Ta2OTe4Br10 (P-1): theory against experiment

Volume. Calculations give 31.96 Å³/atom with r²SCAN+D4 and 31.07 Å³/atom with r²SCAN+rVV10. In the lab it is 31.20 Å³/atom (diffraction).